Calculated properties

compound; symmetry; measured; theory; remark; result
NaBa₄Ga₂B₈O₁₈Br₃; P4₂nm; -; HSE06; -; "theoretical direct band gap 4.83 eV; theoretical band gap with SOC 4.81 eV"
CoGa₂GeO₆; C2/c; -; HSE06; -; theoretical direct band gap 2.69 eV
Ag₂MgCr₂O₈; Amm2; -; HSE06; -; "theoretical direct band gap 2.49 eV; theoretical band gap with SOC 2.42 eV"
Sr₂AuP; R3m; -; HSE06; -; "theoretical direct band gap 0.97 eV; theoretical band gap with SOC 0.78 eV; theoretical lowest direct bandgap including spin-orbit interaction 0.93 eV"
HgCoCl₄; P-42c; -; HSE06; -; "theoretical direct band gap 3.62 eV; theoretical band gap with SOC 3.32 eV"
K₂Pd(OH)₆; R-3; -; HSE06; -; "theoretical direct band gap 3.79 eV; theoretical band gap with SOC 3.79 eV"
CsNaAgCl3; P21/m; -; HSE06; -; "theoretical direct band gap 4.16 eV; theoretical band gap with SOC 4.12 eV"
Rb₂USnS₄; P2/m; -; HSE06; -; theoretical direct band gap 2.06 eV
Cs₇Fe₄F₁₅; P2₁/c; -; r2SCAN+U; -; theoretical direct band gap 2.99 eV
Ho2NiB4O10; P21/c; -; HSE06; 4f levels left out; theoretical direct band gap 5.68 eV
CsK₂AlAs₂; Ibam; -; HSE06; -; "theoretical direct band gap 1.14 eV; theoretical band gap with SOC 1.14 eV"
NaPbScF6; P-31c; -; HSE06; -; "theoretical direct band gap 6.67 eV; theoretical band gap with SOC 6.11 eV; theoretical lowest direct bandgap including spin-orbit interaction 6.11 eV"
BaCrO₄; Cmcm; BaCrO4 (Pnma): band gap 2.6 eV, band gap 2.63 eV; HSE06; -; "theoretical direct band gap 4.07 eV; theoretical band gap with SOC 4.07 eV"
TlGeBrF6; P1; -; r²SCAN; -; "theoretical direct band gap 1.40 eV; theoretical band gap with SOC 1.32 eV"
K3IrF6; P21/c; -; HSE06; -; "theoretical direct band gap 4.81 eV; theoretical band gap with SOC 4.46 eV; theoretical lowest direct bandgap including spin-orbit interaction 4.46 eV"
vacancy-ordered double perovskite Cs₂SnCl₆; Fm-3m; optical gap 4.53 eV (powder, diffuse reflectance), optical gap 4.89 eV (powder, diffuse reflectance); HSE06; -; "theoretical direct band gap 3.94 eV; theoretical band gap with SOC 3.92 eV; theoretical lowest direct bandgap including spin-orbit interaction 3.92 eV"
PbInCrCl₆; P312; -; r2SCAN+U+rVV10; -; "theoretical direct band gap 1.67 eV; theoretical band gap with SOC 1.54 eV"
C₁₀H₁₀Cl₄OTi₂; P2₁/c; -; HSE06; -; "theoretical direct band gap 3.39 eV; theoretical band gap with SOC 3.39 eV"
SrU₂S₆; P-31m; -; HSE06; -; theoretical direct band gap 2.44 eV
CsNaTcF6; P-31c; -; r²SCAN; -; theoretical direct band gap 4.25 eV
Sr₆Sb₂AsP; P2₁/c; -; HSE06; -; "theoretical direct band gap 1.55 eV; theoretical band gap with SOC 1.47 eV; theoretical lowest direct bandgap including spin-orbit interaction 1.47 eV"
Na₂Pb₃PaSe₆; C2/m; -; HSE06; -; theoretical direct band gap 2.24 eV
K₃MgNp₂O₉; P-3m1; -; HSE06; -; theoretical direct band gap 2.20 eV
Na₃USe₄; Cmmm; -; HSE06; -; theoretical direct band gap 1.85 eV